Calculated properties

MACE-MPA-0+D3(BJ) (machine-learned potential) run on YLuCd2P2O2 (No. 10) finished: lowest zone-centre optic mode frequency (negative when imaginary) = 42.72 cm⁻¹
MACE-MPA-0 (machine-learned potential) run on FeRh6Pd (No. 25) (remark: not the ground state) finished: Hill shear modulus = 94.89 GPa, Young's modulus E in the Hill approximation = 249.4 GPa, polycrystalline Poisson's ratio ν (Hill average) = 0.314, isotropic aggregate V_P = 5.527 km/s, v_t (polycrystal) = 2.878 km/s, θ_D^el = 396.6 K
LDA run on SnZnO2 (P21/m) finished: hole effective mass m_h* harmonically averaged over directions = 1.187 m_0
evGW@r2SCAN run on MgZn3Te4 (No. 215) finished: computed band gap E_g = 2.75 eV; vs experiment: MgZn3Te4 (alloy, F-43m): band gap 2.4 eV (UV-vis-NIR transmittance)
PET-OMAD-S (machine-learned potential) run on niobium gallium carbide MAX phase (No. 194), -1% uniaxial strain parallel to [0001] finished: strain energy = 0.866 meV per atom, uniaxial stress (+ tensile, − compressive) = -1.898 GPa
r2SCAN+D3(BJ) run on carbon (C) (No. 139) finished: cell volume per atom = 7.3 Å³/atom; vs experiment: C (Fd-3m): volume 5.67 Å³/atom (323 K, diffraction)
HSE06+D3 run on carbon diselenide (CSe2) (No. 136), at a pressure of 1.5 GPa finished: computed minimum direct energy gap = 2.684 eV
r2SCAN run on Zr3IrCoNiAl3 (No. 174), (0001) in-plane biaxial strain of +1.2% (remark: doubtful) finished: strain energy = 2.532 meV per atom
r2SCAN run on InMnVF6 (P312), -3.6% uniaxial strain along [11-20] finished: highest spin magnetic moment among all atomic sites = 4.606 μ_B, uniaxial stress (+ tensile, − compressive) = -1.038 GPa
PBEsol+DMFT run on Ca3Fe2O5I2 (No. 139) finished: computed band gap E_g = 2.58 eV
GW (G₀W₀@PBE) run on zinc-blende ZnSe (F-43m) finished: computed band gap E_g = 2.36 eV; vs experiment: band gap 2.58 eV (298 K, direct)
PET-OMat-S (machine-learned potential) run on MnIr4CuGe2 (No. 123) (remark: not the ground state) finished: C44 = 76.81 GPa, highest zone-center phonon frequency of the computed cell = 260.1 cm⁻¹, polycrystalline Poisson's ratio ν (Hill average) = 0.437, isotropic aggregate V_P = 4.096 km/s, v_t (polycrystal) = 1.373 km/s, θ_D^el = 193.1 K
HISS run on RbIBr (No. 8) (remark: doubtful) finished: average electron effective mass = 0.42 m_0
vdW-DF3-opt1 run on AgBC4PN3 (No. 160), +2.4% uniaxial strain parallel to [11-20] (remark: doubtful) finished: hole effective mass m_h* harmonically averaged over directions = 2.419 m_0
CHGNet 0.3.0 (machine-learned potential) run on Co2Ni9As (No. 123), (001) in-plane biaxial strain of -2.4% finished: cell volume per atom = 10.9 Å³/atom
r2SCAN+D3(BJ) run on Sn2ZrS4Se2 (No. 12) finished: computed minimum direct energy gap = 0.787 eV
optB88-vdW run on Hf5Ga4 (No. 193) finished: electronic density of states near the Fermi level (within about 0.4 eV) = 0.855 states/eV per atom
HSE06 run on 4H-zinc monosulfide, shear strain of +1.8% between the [0001] and [1-100] directions finished: average nearest-neighbour interatomic distance = 2.345 Å, distance from sulfur to the closest atom in its first coordination shell = 2.344 Å, longest S bond length in the first coordination shell = 2.353 Å
r2SCAN+D3(BJ) run on YInAl2O6 (No. 8) (remark: doubtful: it includes the strain energy of another functional's geometry) finished: heat of formation = -2.95 eV atom⁻¹
r2SCAN run on Pt2SSe3, 2D sheet finished: average nearest-neighbour interatomic distance = 2.455 Å, distance between the outermost atomic planes = 2.710 Å, unit-cell edge length a = 3.660 Å, b-axis lattice constant = 6.339 Å, avg. NN distance at the Pt site (6 neighbors) = 2.482 Å
HSEsol run on Nb2CoAl4 (No. 8), AFM stacking of FM (110) layers finished: computed band gap E_g = 0.00 eV
PBEsol+DMFT run on CaPdIn6 (No. 123) finished: computed band gap E_g = 0.00 eV
GW (G₀W₀@HSE06) run on Rb2Ag2HfS4 (C222) finished: computed minimum direct energy gap = 3.909 eV
r2SCAN+rVV10 run on NbSnPtTe6 (No. 146), (0001) in-plane biaxial strain of +1% finished: unit-cell edge length a = 7.270 Å, c = 17.37 Å, density = 7.346 g/cm³, average nearest-neighbour interatomic distance = 2.751 Å, distance from niobium to the closest atom in its first coordination shell = 2.767 Å, longest Nb bond length in the first coordination shell = 2.814 Å